formula  space group  method  remark  V/N [Å3/atom]  experiment
cubic Cu$_2$Mg  Fd-3m  LDA  -  13  volume 14.42 Å³/atom (diffraction)
cotunnite-type Br$_2$Pb  Pnma  revPBE  -  52  volume 30.34 Å³/atom (diffraction)
monoclinic CrP$_4$  C2/c  BEEF-vdW  -  15  -
orthorhombic Ba$_2$BiInSe$_5$  Cmc2$_1$  revTPSS  -  31  volume 30.29 Å³/atom (293 K, diffraction)
α-ClIn  P2$_1$3  PBE+D3  -  29  volume 29.56 Å³/atom (diffraction)
orthorhombic FeTe$_2$  -  r²SCAN  -  21  volume 21.44 Å³/atom (diffraction)
calcite-type BO$_3$V  R-3c  r2SCAN+rVV10  -  9  volume 8.64 Å³/atom (diffraction)
B2 AgMg  Pm-3m  r2SCAN+D4  -  18  volume 18.00 Å³/atom (diffraction)
perovskite CMgNi$_3$  -  r2SCAN+D3  -  11  -
C15 LaRu2  Fd-3m  HSE  -  19  volume 19.10 Å³/atom (diffraction)
hexagonal In$_3$Lu$_5$  P6$_3$/mcm  HSEsol  -  27  -
BaMn2As2  I4/mmm  revPBE+D3  -  21  -
Cu3PS4  Pmn21  PBE0  -  18  volume 17.52 Å³/atom (diffraction)
cementite (Fe3C)  Pnma  HSE06+D3  -  10  volume 9.69 Å³/atom (240 K, diffraction)
hexagonal CRe$_2$  P6$_3$/mmc  MS2  -  11  -
phenakite-type BeF$_4$Li$_2$  -  rev-vdW-DF2  -  11  volume 10.82 Å³/atom (diffraction)
AlCNb$_2$ MAX phase  -  r2SCAN-L  -  15  -
Li2WO4  R-3  vdW-DF-cx  -  14  volume 13.61 Å³/atom (diffraction)
orthorhombic Li$_2$Mo$_2$O$_{11}$Se$_2$  Pmn2$_1$  rev-vdW-DF2  -  13  -
molybdite (MoO$_3$)  -  revTPSS  it relaxed far from the starting structure  16  volume 12.69 Å³/atom (diffraction)
trigonal CaI$_2$  P-3m1  GGA-PBE  -  47  -
LaB4  P4/mbm  HSE  -  11  volume 11.21 Å³/atom (diffraction)
tetragonal SiU$_3$  -  vdW-DF3-opt2  -  19  volume 19.77 Å³/atom (diffraction)
tetragonal B$_4$Nd  P4/mbm  LAK  -  11  volume 10.56 Å³/atom (diffraction)